| compound | space group | system | functional | remark | result | experiment |
|---|---|---|---|---|---|---|
| L12 YPd3 | Pm-3m | - | HSE06+D3 | - | volume 16.2 Å³ per atom | volume 16.74 Å³/atom (diffraction) |
| LiBa$_4$Ga$_5$Se$_{12}$ | P$\bar{4}$2$_1$c | - | optB86b-vdW | - | volume 27.7 Å³ per atom | volume 27.35 Å³/atom (93 K, diffraction) |
| BaV$_6$O$_{11}$ | P6$_3$/mmc | - | RPBE | - | spin moment of V 1.35 μB | - |
| RbInS$_2$ | C2/c | structure from r2SCAN with the rVV10 vdW correction | r2SCAN0 | - | computed band gap 4.25 eV | - |
| L12-ordered Mn$_3$Ir | - | - | revPBE | - | spin moment of Mn 2.86 μB | ordered moment 2.6 μB (L12 (AuCu3 type), for Mn) |
| Fe$_3$Al$_2$Si$_4$ | Cmcm | - | PET-OMat (a learned potential that was trained on PBE), at its own relaxed structure and not DFT's | - | energy of formation -0.42 eV per atom | - |
| ScCu$_2$ | I4/mmm | - | optB86b-vdW | - | volume 14.9 Å³ per atom | - |
| La$_4$InSbS$_9$ | P4$_1$2$_1$2 | - | B3LYP | it relaxed far from the starting structure | lattice constant a 10.650 Å; lattice constant c 28.789 Å | a = 10.273, c = 28.312 Å (293 K, diffraction) |
| LaB4 | P4/mbm | - | HSE06+D3 | - | lattice constant a 7.216 Å; lattice constant c 4.130 Å | a = 7.323, c = 4.181 Å (tetragonal) |
| NdPO$_4$ | P2$_1$/c | - | BLYP | - | electronic permittivity 3.41 | - |
| Na$_2$In$_2$SiS$_6$ | Cc | - | HSEsol | - | energy of formation -0.97 eV per atom | - |
| hcp Ho | P6$_3$/mmc | - | r2SCAN | - | volume 31.6 Å³ per atom | volume 31.12 Å³/atom (diffraction) |
| BiTeCl | P63mc | - | revTPSS | - | energy of formation -0.61 eV per atom | formation enthalpy -165.2 kJ/mol (298 K, from decomposition vapour pressure data) |
| bismuth zinc oxyborate (Bi₂ZnB₂O₇) | Pba2, No. 32 | - | B3LYP | - | electronic permittivity 4.00 | - |
| YCo3B2 | P6/mmm | - | BLYP | - | lattice constant a 5.072 Å; lattice constant c 3.045 Å | a = 5.042 Å (298 K) |
| TlCuSe$_2$ | I$\bar{4}$2d | - | MS2 | - | volume 25.4 Å³ per atom | volume 24.81 Å³/atom (diffraction) |
| spinel-type K$_2$Cd(CN)$_4$ | - | - | HSE06 | - | energy of formation -0.06 eV per atom | - |
| BiCuOSe | P4/nmm | - | rVV10 | - | isotropic shear modulus 26.9 GPa; isotropic Young's modulus 72.0 GPa; isotropic Poisson's ratio 0.339; elastic constant C11 133 GPa; elastic constant C12 57.0 GPa; elastic constant C13 54.3 GPa | Young's modulus 78.8 GPa (polycrystal, 298 K, ultrasonic pulse echo), Poisson's ratio 0.25 (298 K) |
| rock-salt AgCl | - | - | PET-MAD (a learned potential that was trained on r2SCAN), at its own relaxed structure and not DFT's | - | energy of formation -0.64 eV per atom | formation enthalpy -127.1 kJ/mol (chlorargyrite, 298.15 K) |
| Eu | Im-3m | - | r2SCAN+D4 | - | isotropic shear modulus 9.88 GPa; isotropic Young's modulus 24.5 GPa; isotropic Poisson's ratio 0.238 | Eu (bcc, Im-3m): shear modulus 7.8 GPa (300 K), Young's modulus 18.2 GPa, Poisson's ratio 0.167 |
| C15 HfCo$_2$ | Fd$\bar{3}$m | - | vdW-DF3-opt2 | - | energy of formation -0.40 eV per atom | formation enthalpy -118 kJ/mol (by direct synthesis calorimetry) |
| rock-salt AgF | Fm-3m | - | r2SCAN+D3 | - | TO phonon at Γ 202 cm⁻¹ | zone-centre TO phonon 5.1 THz (NaCl structure) |
| Gd$_3$Ga$_5$O$_{12}$ garnet | - | - | AM05 | in its own antiferromagnetic order | net moment 0.00 μB per atom | - |
| periclase (MgO) | - | r2SCAN-optimized structure | AFQMC | - | cohesive energy 5.18 eV per atom | cohesive energy 1000 kJ/mol |